VCuZn2Ga2 (space group P4/nmm); r2SCAN meta-GGA; magnetization M: 0.00 μB per atom
Na2AgSb (space group Cmcm); r²SCAN+rVV10; magnetization M: 0.00 μB per atom
Mn2Ni3Pt3 (space group R-3m); r2SCAN meta-GGA; magnetization M: 1.32 μB per atom
Sr3Fe2RuO9 (space group P4/mmm); r2SCAN meta-GGA; maximum local magnetic moment: 3.30 μB; magnetization: 0.72 T; absolute value of the spin polarization at E_F: 22 %; magnetic energy difference ΔE = E_other − E_FM (lowest-energy other order): 13 meV per magnetic atom
Ca7Fe2O10 (space group R-3m); r2SCAN meta-GGA; crystal density: 3.64 g cm⁻³; decomposition energy ΔE_d (compound minus competing phases): 36 meV atom⁻¹; atomisation energy per atom: 5.56 eV/atom
PrAu4Zn (space group R3m); r2SCAN meta-GGA; crystal density: 14.17 g cm⁻³; electronic density of states at the Fermi level N(E_F): 0.388 per eV per atom
LiCu3S2 (space group P21); r2SCAN meta-GGA; magnetization M: 0.00 μB per atom
PbCl2-type barium bromide chloride; r²SCAN0; calculated energy gap: 7.14 eV
BaEuNb2O6 (space group P4/mmm); r2SCAN meta-GGA; crystal density: 7.06 g cm⁻³; decomposition energy ΔE_d (compound minus competing phases): 19 meV atom⁻¹; atomisation energy per atom: 6.49 eV/atom; electronic density of states at the Fermi level N(E_F): 0.27 per eV per atom
EuRh2P2 (space group I4/mmm); r2SCAN meta-GGA; formation energy: -1.09 eV/atom
Ca2MnOsO6 (space group P21/c); r²SCAN+U; crystal density: 6.15 g cm⁻³; decomposition energy ΔE_d (compound minus competing phases): -16 meV atom⁻¹
CsKSr2F6 (space group Pmc21); r2SCAN meta-GGA; formation energy: -3.65 eV/atom
Bi2CdTiO6 (space group R3); r2SCAN meta-GGA; magnetization M: 0.00 μB per atom
copper(I) bromide (space group P63/mmc); r²SCAN+D4; calculated energy gap: 0.74 eV; vs observed: CuBr (F-43m): band gap 2.94 eV (298 K)
CaLuNiGe3 (space group Cmmm); r2SCAN meta-GGA; magnetization M: 0.00 μB per atom
CuZnBS3 (space group C2221); HSEsol; formation energy: -0.64 eV/atom
SrFeReN4 (space group P-42c); r2SCAN meta-GGA; mean atomic volume: 15.1 Å^3/atom
Rb2Ac2SeS3 (space group Pm); G0W0 with the Bethe-Salpeter equation (from r²SCAN); calculated optical gap E_opt from G_0W_0 plus the Bethe-Salpeter equation: 3.90 eV; lowest direct exciton energy (G0W0+BSE): 3.90 eV; calculated electron–hole binding energy counted in the optical gap E_opt: 0.41 eV
LiBC3 (space group Cm); r2SCAN meta-GGA; crystal density: 2.08 g cm⁻³; decomposition energy ΔE_d (compound minus competing phases): 76 meV atom⁻¹; atomisation energy per atom: 6.31 eV/atom; electronic density of states at the Fermi level N(E_F): 0.02 per eV per atom
Ti5Te4 (space group I4/m); DFT (PBEsol); formation energy: -0.74 eV/atom
YThTaO6 (space group P1); HSE06 hybrid DFT; calculated smallest direct gap: 5.10 eV; crystal density: 8.80 g cm⁻³; decomposition energy ΔE_d (compound minus competing phases): 159 meV atom⁻¹
CuMnInTe3 (space group Cm); r2SCAN meta-GGA; maximum local magnetic moment: 4.34 μB; magnetization: 0.00 T; magnetic energy difference ΔE = E_other − E_FM (lowest-energy other order): -35 meV per magnetic atom
cubic cesium perchlorate; QSGW with the vertex; E_g (QSGW with vertex corrections): 9.99 eV; smallest direct gap in vertex-corrected quasiparticle self-consistent GW: 10.02 eV
UAsTe (space group I4/mmm); r2SCAN meta-GGA; maximum local magnetic moment: 2.39 μB; magnetization: 0.00 T; absolute value of the spin polarization at E_F: 0.0 %; magnetic energy difference ΔE = E_other − E_FM (lowest-energy other order): -5 meV per magnetic atom; vs observed: ordered moment 1.29 μB (for U, neutron diffraction), saturation moment per atom 0.43 μB (magnetization)